Calculated properties

| compound | space group | functional | V/N [Å3/atom] | observed |
|---|---|---|---|---|
| Zn₂Zr | P6₃/mmc | DFT (r2SCAN) | 17.1 | Zn2Zr (Fd-3m): volume = 16.86 Å³/atom (diffraction) |
| C5H5AgO4 | C2/c | r2SCAN+rVV10 | 9.9 | - |
| Cu₂HfS₄Zn | I4̄2m | DFT (r2SCAN) | 19.7 | - |
| BaNi₂P₂Y | P3̄m1 | DFT (r2SCAN) | 19.3 | - |
| F₅K₄Mg | I4/m | DFT (r2SCAN) | 19.7 | - |
| PbRhTeO6 | P-31c | DFT (r2SCAN) | 14.1 | - |
| Ir₃K₂NpO₁₂ | R3̄m | DFT (r2SCAN) | 15.1 | - |
| Au₅GaLa₆ | Immm | DFT (r2SCAN) | 26.9 | - |